DFT results

CuAl5O8 (F-43m) by LDA (remark: doubtful) -> directionally averaged hole effective mass (harmonic mean) 6.521 m₀
2H-WS2 (P63/mmc), +2% biaxial strain in the (0001) plane, other dimensions held by DD-r²SCANH -> calculated bandgap energy 1.24 eV [experiment: unstrained WS2 (P63/mmc): band gap 1.35 eV (indirect)]
Ag2ZnPbTe4 (I-42m) by PBEsol -> electronic density of states near the Fermi level (within about 0.2 eV) 0.348 states/eV per atom, modulus of rigidity (Hill average) 11.82 GPa, aggregate Young's modulus Y (VRH) 32.60 GPa, elastic stiffness c11 55.12 GPa, elastic stiffness c12 39.05 GPa, elastic stiffness c13 40.61 GPa
Mg4SnTe5 (Immm) by PET-OMAD-S (machine-learned potential) -> cell volume per atom 26.7 Å³/atom
V4I5Br3 (Cm) by GW (G0W0 from r²SCAN) (remark: not the ground state) -> calculated bandgap energy 3.27 eV
SrZn2 (I41/amd) by BLYP -> cell volume per atom 27.5 Å³/atom [experiment: SrZn2 (Imma): volume 24.28 Å³/atom (diffraction)]
2H-niobium(IV) sulfide (P63/mmc), applied [1-100]–[0001] shear of +2.25% by MS1 -> electronic density of states near the Fermi level (within about 0.2 eV) 0.885 states/eV per atom
Ta2Au2In (I4/mmm) by r²SCAN+SOC (remark: doubtful: it includes the strain energy of another functional's geometry) -> E_form -0.02 eV atom⁻¹